Simulation summary

Ti3Sb (P63/mmc) by r2SCAN meta-GGA => formation energy from the elements -0.39 eV/atom
YMg2Cr3S8 (R-3m) by r2SCAN meta-GGA => formation energy from the elements -1.43 eV/atom
MnThN2 (P4/mmm, No. 123) by r2SCAN meta-GGA => formation energy from the elements -1.43 eV/atom
Zn2Al2TaN5 (Cc, No. 9) by r2SCAN meta-GGA => formation energy from the elements -1.04 eV/atom
Rh3Zn5 (Pnma, No. 62) by r2SCAN+rVV10 => formation energy from the elements -0.43 eV/atom
wurtzite MgSe (P63mc) by r2SCANh => formation energy from the elements -1.51 eV/atom [experiment: MgSe (Fm-3m): formation enthalpy -293 kJ/mol (powder, tabulated experimental enthalpy)]
Nd3Pt3Bi4 (R3m, No. 160) by r2SCAN meta-GGA => formation energy from the elements -0.85 eV/atom
Tl2Hg3Te4 (C2/c, No. 15) by DFT (PBE) => formation energy from the elements -0.20 eV/atom
Ag17Te2 (P-1, No. 2) by r2SCAN+rVV10 => formation energy from the elements 0.00 eV/atom
Ac2ZnNiO5 (Ima2, No. 46) by r2SCAN+U => formation energy from the elements -2.71 eV/atom
Heusler Ni2VGa by r2SCAN meta-GGA => formation energy from the elements -0.30 eV/atom
Fe(OH)2F (Cc, No. 9) by r2SCAN meta-GGA => formation energy from the elements -1.55 eV/atom